Simulation summary

| crystal | symmetry | case | experiment | theory | result |
|---|---|---|---|---|---|
| PdMoV2 | P4/mmm, no. 123 | - | - | r²SCAN | electronic DOS in a window of about ±0.2 eV centered on the Fermi energy 1.126 states/eV per atom; average vF 2.882 10⁵ m/s; polarization-averaged intraband plasma energy 4.694 eV; ħω_p,ab 4.636 eV; Drude ħω_p (c-axis component) 4.809 eV; product of resistivity and electron mean free path, averaged over directions 7.656 10⁻¹⁶ Ω m² |
| CuAuZr2 | Cmmm, no. 65 | - | - | HSE | electronic DOS in a window of about ±0.2 eV centered on the Fermi energy 0.792 states/eV per atom; average vF 5.783 10⁵ m/s |
| Au3Fe | Pmmn, no. 59 | - | Au3Fe (alloy, Fm-3m): ordered moment 3 μB (for Fe, SQUID magnetometry) | AM05 | electronic DOS in a window of about ±0.2 eV centered on the Fermi energy 0.876 states/eV per atom; degree of spin polarisation around EF -65.44 %; maximum spin magnetic moment on a single atom 3.094 μB |
| SnInMg2Sr | I4mm, no. 107 | applied [110]–[001] shear of +3.6% | - | GGA-PBEsol | electronic DOS in a window of about ±0.2 eV centered on the Fermi energy 0.268 states/eV per atom; energy relative to the unstrained structure 3.574 meV per atom; shearing stress 1.151 GPa |